Simulation summary

## Fe1 K1 Mo2 O8 (P-3, No. 147)
r2SCAN+rVV10 results
max. atomic spin moment ms: 4.068 Bohr magnetons

## cobalt titanate (R-3, No. 148)
PBEsol+U results
max. atomic spin moment ms: 2.734 Bohr magnetons
measured: ordered moment 3.08 μB (ilmenite, for Co, 1.5 K, neutron powder diffraction)

## RbTiSe2 (C2/c)
GAM results
max. atomic spin moment ms: 0.928 Bohr magnetons

## Ti3In (Fm-3m), (110) surface, 6.9 Å film
AM05 results
remark: doubtful: the cell's symmetry or starting geometry may have kept it from a lower structure
max. atomic spin moment ms: 1.323 Bohr magnetons

## Eu1 Ge1 Li2 S4 (I-42m, No. 121), (100)-oriented surface, film thickness 13.0 Å
DFT-HSE06 results
max. atomic spin moment ms: 6.938 Bohr magnetons

## Li2 Na2 Np1 O5 (Cm, No. 8), Pt-on-Na substitution (PtNa) (site 1 of 2), 1 out of 8
DFT-r2SCAN results
remark: doubtful: the cells may be in different spin or electronic states, so their differences needn't come from the stated change
max. atomic spin moment ms: 1.353 Bohr magnetons

## iron oxybromide (P2/c, No. 13), neutral Br self-interstitial (Br_i), 24 atoms/cell
vdW-DF-cx results
remark: doubtful
max. atomic spin moment ms: 3.660 Bohr magnetons

## Ag2 Cr2 S6 Si1 (C2/m, No. 12), (010)-oriented surface, film thickness 5.1 Å
HSE12 results
remark: not the ground state
max. atomic spin moment ms: 3.092 Bohr magnetons

## lead iron tantalate (I4/m, No. 87), (100)-oriented surface, film thickness 8.4 Å
rMS-RPBEl results
remark: not the ground state
max. atomic spin moment ms: 4.100 Bohr magnetons

## Mo1 S1 Se3 W1, In-on-W substitution (InW) in a sheet, 1 out of 6
r2SCAN+rVV10 results
max. atomic spin moment ms: 0.469 Bohr magnetons

## Bi2 I1 O4 Pr1 (P4/mmm, No. 123)
HISS results
max. atomic spin moment ms: 1.924 Bohr magnetons

## K2 Ni1 O2 (I4/mmm, No. 139), (110)-oriented surface, film thickness 8.3 Å
DFT-PBEsol results
max. atomic spin moment ms: 1.221 Bohr magnetons

## Cl2 Co1 O8 (R-3, No. 148), two-dimensional (2D) nanosheet, 2L
DFT-r2SCAN results
max. atomic spin moment ms: 2.710 Bohr magnetons

## Ag1 Cr1 Sr1 Te3 (P21/m, No. 11)
TASK results
max. atomic spin moment ms: 3.756 Bohr magnetons

## Cs2 Sb1 (Pnma, No. 62), neutral missing Cs atom (VCs) (11-fold site), 48 atoms/cell
TM results
remark: doubtful: the result may have an error that comes from the set-up or the analysis
max. atomic spin moment ms: 0.042 Bohr magnetons

## ErSeI (Pmmn), sheet, 2 layers
r2SCAN+D3(BJ) results
remark: not the ground state
max. atomic spin moment ms: 2.947 Bohr magnetons